Simulation summary

Calculations on CaF6Th in No. 187 with r2SCAN0 yield a net spin moment of 0.0 μ_B/atom.

Calculations on CN4Th2 in No. 164 with HSE06 yield a calculated band gap of 3.1 eV.

With PBE, we obtain for Re2TcC in P-6m2 a net spin moment of 0.0 μ_B/atom.

Calculations on CuLuOsZr in No. 129 with r2SCAN yield a V/N of 18 Å³/atom.

With r2SCAN, we obtain for Ge2PPd6 in No. 174 a V/N of 15 Å³/atom.

Calculations on C2NaO6Yb in No. 148 with r2SCAN yield an E_f of -2.2 eV/atom.

Calculations on Mn2Cu3Ge3 in P63/mcm with r2SCAN yield a largest site-resolved magnetic moment of 3.76 μ_B, a net magnetization of 0.00 T, an absolute value of the spin polarization at EF of 0.0 % and an energy gain of the FM state over the most stable alternative spin configuration of -19 meV per magnetic atom.

Calculations on Mn5Na2Sb4 in No. 166 with r2SCAN (remark: the magnetic order is undecided) yield a largest site-resolved magnetic moment of 4.50 μ_B, a net magnetization of 0.21 T and an energy gain of the FM state over the most stable alternative spin configuration of -219 meV per magnetic atom.

With r2SCAN+U, we obtain for elpasolite (AlF6K2Na) a V/N of 13 Å³/atom. Experimentally, it has a volume of 13.36 Å³/atom (diffraction).

With r2SCAN, we obtain for LiNaS4Ta2 in No. 58 a net spin moment of 0.0 μ_B/atom.

With PBE, we obtain for EuGe in Pnma a V/N of 26 Å³/atom.

With a learned potential, which relaxed it where DFT didn't, we obtain for Ta5Ni13Te2 in Immm a volume V from ML-potential-only geometry optimization of 14.35 Å³/atom, a formation energy E_f from a purely MLIP-based relaxation of -0.291 eV/atom and a ΔE_hull from MLFF-only structural relaxation of 68 meV atom⁻¹.

With PBE, we obtain for Mg2MnN3 in Cmc21 a largest site-resolved magnetic moment of 1.47 μ_B, a net magnetization of 0.00 T and an energy gain of the FM state over the most stable alternative spin configuration of -6 meV per magnetic atom.

With r2SCAN, we obtain for CuRbS2 in No. 63 an E_f of -0.7 eV/atom.

With r2SCAN, we obtain for F12Ni4Rb3 in No. 123 a calculated band gap of 0.0 eV.

With r2SCAN+U, we obtain for Mn2NiO6Ra in No. 8 a V/N of 14 Å³/atom.